Computed values

We ran DFT (PBEsol) on In3AlP2Sb2 in Cm, monoclinic and found that its bulk modulus is 56 GPa. We ran DFT (PBEsol) on MgSiN2 in P3m1, trigonal and found that its bulk modulus is 159 GPa. Experiment gives MgSiN2 (Pna21) a bulk modulus of 184 GPa (powder).